How well do first-principles methods describe PuAu2Si2 (I4/mmm)?

Volume. Calculations give 18.7 Å³/atom with DFT (r2SCAN). Measurements give 18.42 Å³/atom (diffraction).